First-principles data

delafossite LaCuO₂ (R-3m, #166), substitutional cadmium on the lanthanum site, sublattice concentration 1/8 / r2SCAN+D3(BJ)-ATM / net magnetic moment of the simulation cell (spin only) 1 μ_B / largest atomic spin magnetic moment 0.096 μ_B
ScAgZn2 (Fm-3m), (110) surface, 4.5 Å film / HSE06 hybrid DFT / electron work function 3.9 eV
MgGeO₃ ilmenite, substitutional ruthenium on the germanium site, 25% Ru substitution / rSCAN (remark: doubtful) / calculated max. energy gap near EF 1.736 eV; vs measured: undoped MgGeO3 (Pbca): optical gap = 5.68 eV (polycrystal, 295 K, diffuse reflectance)
rhombohedral Cr₃PdN (R-3m, #166) / DFT (PBEsol) (remark: not the ground state; doubtful) / length of lattice vector a 5.353 Å / unit cell dimension c 6.561 Å
D022 NbPd₃, substitutional silicon on the palladium site (site 1 of 2), 16.7% Si substitution / HSE06 hybrid DFT / density of states within about 0.4 eV of the Fermi energy 0.477 states/eV per atom
MgLa2Cu3Zn4 (P-4m2), neutral La-on-Mg antisite, 40-atom cell, from the pure elements / HSE06 hybrid DFT (remark: doubtful: it includes the strain energy of another functional's geometry) / E_f 0.3 eV
monoclinic ordered SbSe₁.₅S₀.₅ (Cm, #8) / HSE06+D3 / ρ 5.282 g/cm3 / average nearest-neighbor distance 2.456 Å / length of lattice vector a 16.05 Å / b lattice parameter 4.009 Å / unit cell dimension c 12.22 Å / β angle of the conventional unit cell 125.0 degrees
hexagonal BaSn₃O₄ (P-62c, #190) / HSE06 hybrid DFT / heat of formation -1.7 eV per atom
cubic MgRhPdZn (F-43m, #216), (110) slab, film thickness 4.3 Å / MVS / density of states within about 0.2 eV of the Fermi energy 0.426 states/eV per atom
cubic U₃As₄ (I-43d, #220) / DFT (PBEsol) / length of lattice vector a 8.366 Å; vs measured: a = 8.51 Å (Th3P4 type, x-ray diffraction)
monoclinic Ba₂LaZrO₆ (C2/m, #12), neutral barium vacancy, pure-element reservoirs, 30-atom supercell / PET-MAD-S 1.6 (machine-learned potential) (remark: doubtful: the cells may differ in a second way, such as a distortion that only some of them made, so their differences needn't come from the stated change) / E_f 7.9 eV
trigonal Fe₂Si (P-3m1, #164), substitutional copper on the iron site (next to 3 Fe and 5 Si), sublattice concentration 1/24 / HSE06 hybrid DFT / density of states within about 0.4 eV of the Fermi energy 0.346 states/eV per atom / spin polarization near the Fermi level -27.09 % / net magnetic moment of the simulation cell (spin only) 53.09 μ_B / largest atomic spin magnetic moment 3.008 μ_B
orthorhombic Si₂CN₄ (Aea2, #41), substitutional manganese on the silicon site, 12.5% Mn substitution / DFT-LDA / net magnetic moment of the simulation cell (spin only) 3 μ_B / largest atomic spin magnetic moment 2.468 μ_B
tetragonal ordered Sc₀.₆₂₅Al₀.₃₇₅N (P-4, #81), neutral nitrogen vacancy (next to 2 Al and 2 Sc), 32-site supercell / r2SCAN+D3(BJ) / net magnetic moment of the simulation cell (spin only) 1 μ_B / largest atomic spin magnetic moment 0.087 μ_B
rhombohedral TlCu₂InCl₆ (R-3, #148), substitutional titanium on the indium site, sublattice concentration 1/4 / DFT (PBEsol) / substitution energy E_sub -1.8 eV
orthorhombic TaVO₅ (Pnma, #62), substitutional rhenium on the tantalum site, sublattice concentration 1/4 / DFT (PBEsol) (remark: doubtful: the moment doesn't fit the electron count, so bands are partly filled on this k-mesh) / calculated max. energy gap near EF 1.260 eV / calculated E_gap (HOMO-LUMO) 0.000 eV
monoclinic HfPtS₄ (C2/m, #12), 2D sheet, 2 layers thick / rev-vdW-DF2 / CBM depth below vacuum 5.2 eV
hexagonal YPd₂Sn (P6₃/mmc, #194), (10-10) slab, film thickness 11.8 Å / r2SCAN+SOC / surface formation energy 1.5 J/m²
hexagonal Sc₂Ni₃Si (P6₃/mmc, #194), neutral scandium vacancy, 36-site supercell / r2SCAN meta-GGA / density of states within about 0.4 eV of the Fermi energy 0.560 states/eV per atom
tetragonal Mg₅La₂Sc (I4/mmm, #139), (100) slab, film thickness 12.5 Å / r2SCAN meta-GGA / average nearest-neighbor distance 3.116 Å / minimum interatomic distance 2.953 Å
LiHg11Se6Te6 (P1), middle pair / r2SCAN meta-GGA / minimum Li–Li separation 7.074 Å
BeZn2S3 (Imm2), Cu substituting for Be, 1 in 5 / DSH (remark: doubtful) / calculated max. energy gap near EF 3.583 eV
tetragonal TiTaC₂ (P4mm, #99), substitutional vanadium on the tantalum site (site 3 of 3), sublattice concentration 1/12 / HSE06 hybrid DFT / density of states within about 0.4 eV of the Fermi energy 0.234 states/eV per atom
tetragonal Ni₆In₂C (P4/mmm, #123), neutral nickel vacancy (13-fold site), 36-site supercell / HSE06 hybrid DFT / density of states within about 0.4 eV of the Fermi energy 0.413 states/eV per atom
trigonal Mg₂Pd₃Sb (P-3m1, #164), (10-10) slab, film thickness 3.9 Å / r2SCAN meta-GGA / average nearest-neighbor distance 2.591 Å / distance between the top and bottom atomic planes of the slab 2.686 Å / minimum interatomic distance 2.483 Å
monoclinic HfLiAu₃Hg (Cm, #8) / HSE06 hybrid DFT / heat of formation -0.3 eV per atom
Ni2Zr3Ge4 (C2/m), (010) surface, 8.0 Å film / DFT (PBEsol) / calculated energy gap 0.0 eV
tetragonal Ag₃Cu₂ (P4/nmm, #129), (101) slab, film thickness 8.4 Å / AM05 / density of states within about 0.2 eV of the Fermi energy 0.306 states/eV per atom
trigonal AuCu₇Sn₈ (P-3m1, #164), neutral copper vacancy (site 2 of 4), 48-site supercell / HSE12s / density of states within about 0.4 eV of the Fermi energy 0.290 states/eV per atom
IrPtGe (F-43m), neutral Pt interstitial, 24-atom cell, from the pure elements / r2SCAN meta-GGA / E_f 2.4 eV
LaY3Po4 (Pm-3m) / PET-MAD-S 1.6 (machine-learned potential) / heat of formation -1.2 eV per atom
orthorhombic ordered Mg₀.₅Cd₀.₅Zr₃ (Cmmm, #65) / r2SCAN meta-GGA / mean atomic volume 22 Å³/atom